Simulation summary

Q: What does PET-MAD-S 1.6 (machine-learned potential) give for Ag2Al2S3Te in C2, monoclinic (-0.8% uniaxial strain along [001])?
A: The atomic volume is 23.3 A^3/atom.

In experiments on TaC (Fm-3m), the volume is 11.04 Å³/atom (diffraction).
Task: estimate the rVV10 result for B1 TaC.
Answer: atomic volume 11.5 A^3/atom

Task: estimate the r2SCAN meta-GGA result for Sc2In2AlN5 in R3m (R3m order with 25% unlike pairs).
Answer: atomic volume 11.3 A^3/atom

Q: What does DFT (PBEsol) give for Hf3Ta2N5 in C2/m, monoclinic (+3.6% biaxial strain in the (001) plane)?
A: The atomic volume is 11.5 A^3/atom.